CuRh$_2$W (Pmmm, No. 47) was studied in SOGGA11 (remark: without LO-TO splitting), where its ω$_{max}$(Γ) equals 218 cm^-1. rock-salt NaF (Fm-3m) (-3% biaxial strain in the (111) plane) was studied in GGA-PBEsol (remark: doubtful), where its lowest optical phonon frequency at Γ (imaginary shown as negative) equals 267.4 cm^-1. LiTa$_2$ (P2$_1$/m, No. 11) (P = 15 GPa) was studied in GGA-PBEsol (remark: without LO-TO splitting), where its ω$_{max}$(Γ) equals 526 cm^-1. Within PET-OMat-S (machine-learned potential), BrCl$_4$IRb$_2$Th (Cm, No. 8) (keeping the Cs$_2$ThCl$_4$IBr lattice) (remark: without LO-TO splitting) is found to have an ω$_{max}$(Γ) of 276 cm^-1. Within r²SCAN, LaGa2Si2 (P-3m1) is found to have a ρ$_{ph}$(300 K) in the ab plane of 29.67 μΩ-cm, a ρ$_{ph}$(300 K) along c of 91.26 μΩ-cm, an electron-phonon coupling constant λ of 0.558 and an electronic mean free path at T = 300 K of 5.404 nm. F$_6$HgRb$_2$ (Fm$\bar{3}$m, No. 225) was studied in r²SCAN, where its formation energy per atom equals -1.93 eV per atom. BeCu$_2$I$_4$ (I$\bar{4}$2m, No. 121) was studied in r²SCAN, where its static ε$_r$ equals 6.2. Within HISS, NbRu$_2$Zn (Fm$\bar{3}$m, No. 225) (P = 10 GPa) is found to have a N(E) within ~0.2 eV of E$_F$ of 0.566 states/eV per atom and a ⟨v$_F$⟩ of 4.932 10⁵ m/s. AlGaInP$_3$ (P3m1, No. 156) (+1% (0001) biaxial strain) was studied in DD-RSH-CAM, where its calculated bandgap equals 1.88 eV. Within SevenNet-l3i5 (machine-learned potential), hafnium diantimonide (P4/nmm, No. 129) (remark: without LO-TO splitting) is found to have an ω$_{max}$(Γ) of 135 cm^-1. Within HSE, Al$_4$ScW$_2$ (I4/mmm, No. 139) is found to have a formation energy per atom of -0.30 eV per atom. Within HISS, Ti6PdPt (Pm-3) is found to have an average volume per atom of 15.7 Å3/atom. Within MACE-MPA-0 (machine-learned potential), Ge$_2$Ru$_6$Si (P$\bar{6}$, No. 174) is found to have an elastic stiffness coefficient c$_{44}$ of 104.9 GPa, a Poisson's ratio (Hill) of 0.355, a longitudinal acoustic velocity (polycrystalline average) of 5.609 km s⁻¹, an aggregate shear-wave velocity V$_S$ of 2.659 km s⁻¹ and an elastic Debye temperature θ$_D$ of 366.5 K. Ni$_3$O$_6$Pt (R3, No. 146) (+3% (0001) biaxial strain) was studied in MACE-MPA-0 (machine-learned potential) (remark: without LO-TO splitting), where its ω$_{max}$(Γ) equals 540 cm^-1. Within GGA-PBEsol, CaCo$_2$SiSn (I4mm, No. 107) is found to have a N(E) within ~0.2 eV of E$_F$ of 0.452 states/eV per atom, a G$_{VRH}$ of 58.10 GPa, a Young's modulus (Voigt–Reuss–Hill average) of 146.1 GPa, an elastic stiffness coefficient c$_{11}$ of 175.5 GPa, an elastic stiffness coefficient c$_{12}$ of 71.02 GPa and an elastic stiffness coefficient c$_{13}$ of 69.38 GPa. Within GGA-PBEsol, AgAlTe2 (P-4m2) is found to have a formation energy per atom of -0.25 eV per atom. Within rSCAN, BeS$_2$Zn (P$\bar{4}$m2, No. 115) is found to have a formation energy per atom of -1.08 eV per atom. Within r²SCAN, Na3Ir3Se5S (Cm) is found to have an average volume per atom of 20.0 Å3/atom. Na3ZnF6 (C2/m) was studied in vdW-DF-C09, where its N(E) within ~0.2 eV of E$_F$ equals 1.110 states/eV per atom. Within GGA-PBEsol, Ni$_2$SiY$_2$ (Immm, No. 71) (remark: without LO-TO splitting) is found to have an ω$_{max}$(Γ) of 343 cm^-1. Within DFT-LDA, ordered Al$_{0.25}$Ga$_{0.75}$N (I$\bar{4}$2m, No. 121) is found to have a calculated E$_g$ (direct) of 2.389 eV. As measured, Al0.25Ga0.75N (alloy, P63mc) has a band gap of 3.95 eV (film, 106 nm, 300 K, spectroscopic ellipsometry). As$_3$In$_7$P$_2$Sb$_2$ (R3m, No. 160) (-0.75% strain applied along the [1$\bar{1}$00] axis) was studied in HSE, where its calculated bandgap equals 0.00 eV. AgCuZn$_4$ (P4/mmm, No. 123) was studied in LDA (VWN), where its N(E) within ~0.2 eV of E$_F$ equals 0.330 states/eV per atom. AsCuS$_2$Sc$_2$ (I$\bar{4}$m2, No. 119) was studied in DFT-LDA, where its directionally averaged hole effective mass (harmonic mean) equals 1.081 m0. Cd2HgO3 (R-3m) was studied in SevenNet-0 (machine-learned potential) (remark: without LO-TO splitting), where its ω$_{max}$(Γ) equals 637 cm^-1. Al$_5$Ge (Cmmm, No. 65) was studied in GGA-PBEsol, where its lowest optical phonon frequency at Γ (imaginary shown as negative) equals 68.96 cm^-1. rhombohedral LaNiO$_3$ was studied in GGA-PBEsol, where its N(E) within ~0.2 eV of E$_F$ equals 0.392 states/eV per atom. Within HSE, CoPdSn$_4$ (P4/mmm, No. 123) is found to have a N(E) within ~0.2 eV of E$_F$ of 0.329 states/eV per atom. Within HISS, HfVAl2 (I4/mmm) is found to have an average volume per atom of 16.4 Å3/atom. Within HSE, GaLaPd$_2$ (R$\bar{3}$m, No. 166) is found to have a lowest optical phonon frequency at Γ (imaginary shown as negative) of 85.03 cm^-1. ordered In$_{0.5}$Al$_{0.5}$Te (R$\bar{3}$m, No. 166) was studied in GGA-PBEsol, where its cell length a equals 4.124 Å, its c lattice constant equals 22.27 Å, its ρ$_{calc}$ equals 6.028 g/cm^3 and its mean nearest-neighbour distance equals 2.933 Å. CaCu (Cmcm, No. 63) was studied in HSE, where its lowest optical phonon frequency at Γ (imaginary shown as negative) equals 111.9 cm^-1.